DFT results

1. V3Mn (space group Cmmm), (010) surface, 4.2 Å film: DFT (PBE) (remark: doubtful) γ_surf 2.71 J m-2
2. ordered K₀.₅Rb₀.₅H (space group #123): HSE06 hybrid DFT theoretical max. energy gap near E_F 3.323 eV, theoretical energy separation between the highest filled and lowest empty states 3.323 eV
3. Ni₃Al₄ (001) (space group #12), 9.0 Å slab: DFT (PBEsol) density of electronic states g(E) within roughly 0.2 eV on either side of the Fermi level 0.554 states/eV per atom
4. ordered CdS₀.₅Se₀.₅ (112̄0) (space group #160), 4.2 Å slab: DFT (PBEsol) ionization potential 5.82 eV
5. SbNbO4 (space group Pna21), Sn substituting for Sb, 12.5% Sn: DFT (PBEsol) M_tot per cell 1 μ_B, maximum local spin moment 0.106 μ_B
6. TaP₂ (100) (space group #12), 15.4 Å slab: DFT (PBE) (remark: doubtful: it includes the strain energy of another functional's geometry) γ_surf 2.38 J m-2
7. La₄HfZr₂O₁₂ (space group #148): DFT (PBEsol) formation energy -3.57 eV per atom
8. wurtzite CdO (101̄0) (space group #186), 15.5 Å slab: PBE+D2 ionization potential 5.46 eV
9. AuCu3-type NdPt₃ (111), 4.7 Å slab: DFT (PBEsol) (remark: doubtful) density of electronic states g(E) within roughly 0.2 eV on either side of the Fermi level 1.699 states/eV per atom, spin polarization near the Fermi level 46.54 %
10. ordered Hf₀.₂₅Ti₀.₂₅Zr₀.₅O₂ (space group #42), niobium at the zirconium position, 1/4 substitution: LAK M_tot per cell 1 μ_B, maximum local spin moment 0.710 μ_B
11. ordered Cs₀.₅K₀.₅PbBr₃ (space group #38): PET-MAD-S 1.6 (machine-learned potential) (remark: doubtful: the cell and its end members may not have kept one structure) ΔE_mix vs. Amm2 CsPbBr₃ and Amm2 KPbBr₃ 4.048 meV per atom
12. Sc₂O₃ (space group #167): r2SCANh theoretical max. energy gap near E_F 5.666 eV, theoretical energy separation between the highest filled and lowest empty states 5.666 eV [measured: Sc2O3 (Ia-3): band gap = 5.7 eV]
13. NaH₂AlCO₅ (space group #74): DFT (PBEsol) lattice parameter a 5.598 angstrom, length of lattice vector b 6.755 angstrom, lattice constant c 10.28 angstrom [measured: a = 5.585, b = 6.759, c = 10.425 Å (diffraction, on the paper's own axes)]
14. NbW₃ (space group #65), neutral tungsten antisite on the niobium site, 36-site supercell: DFT (PBEsol) density of electronic states g(E) within roughly 0.4 eV on either side of the Fermi level 0.449 states/eV per atom
15. cubic ZrOS (001), 11.4 Å slab: DFT (PBEsol) γ_surf 1.54 J m-2
16. VSnSe₄ (space group #10), two-dimensional (2D) nanosheet, thickness 1 layer: PBE+D3(BJ) cleavage energy 0.47 J m-2
17. H8AsPF2 (space group Cm): DFT-LDA effective mass of electrons 0.61 m0
18. InBPAs (space group P3m1): DFT (PBEsol) softest optical mode frequency at q = 0 (negative if unstable) 62.65 cm⁻¹
19. half-Heusler TaFeSb (110), 10.5 Å slab: MACE-MPA-0 (machine-learned potential) γ_surf 1.62 J m-2
20. rock-salt ZrN (space group #225): DFT (PBEsol) mean atomic volume 11.8 Å^3/atom [measured: volume = 11.99 Å³/atom (diffraction)]
21. ordered Ge₀.₄Sn₀.₆ (space group #12), neutral vacancy on the tin sublattice (next to 4 Sn), in the tin-rich limit, using a cell of 30 atoms: DFT (PBE) formation energy 1.23 eV
22. TiWAl6 (space group P4/mmm), Sc substituting for Ti, 1 in 4: DFT (PBEsol) (remark: doubtful: it includes the strain energy of another functional's geometry) substitution energy E_sub 0.27 eV
23. Bi2InSbTe6 (space group Cm), sheet, 2 layers: PBE+D3(BJ) (remark: doubtful) E_vac − E_CBM 4.46 eV
24. epsilon-FeSi-type NiSi (110), 9.5 Å slab: DFT (PBE) (remark: doubtful: it includes the strain energy of another functional's geometry) γ_surf 0.92 J m-2
25. Ta4CN (space group P-3m1): r2SCAN meta-GGA density of electronic states g(E) within roughly 0.4 eV on either side of the Fermi level 0.345 states/eV per atom
26. LiCrPBr (112̄0) (space group #156), 5.3 Å slab: DFT (PBE) maximum local spin moment 3.747 μ_B
27. ordered InP₀.₂As₀.₈ (space group #119): PET-MAD-S 1.6 (machine-learned potential) softest optical mode frequency at q = 0 (negative if unstable) 43.53 cm⁻¹
28. ordered Hf₀.₅Zr₀.₅MoS₄ (space group #6): r2SCAN+D3(BJ) ΔE_mix vs. R3m ZrMoS₄ and R3m HfMoS₄ 0.106 meV per atom
29. PtAu (space group R-3m), neutral N interstitial, 32-atom cell, Au-rich: PET-OMat-S (machine-learned potential) formation energy 2.09 eV
30. Mo₃S₄Se₂ (space group #8): PBE+D3(BJ) formation energy -0.89 eV per atom
31. Hf₂CrN₃ (space group #69): rSCAN magnetic moment per atom 0.50 Bohr magnetons per atom
32. AlAs (110), 4.1 Å slab: HSE06@PBE theoretical smallest direct gap 2.843 eV [measured: bulk AlAs (zincblende, F-43m): smallest direct gap = 3.03 eV (300 K, excitonic gap, high impurity content, photoluminescence)]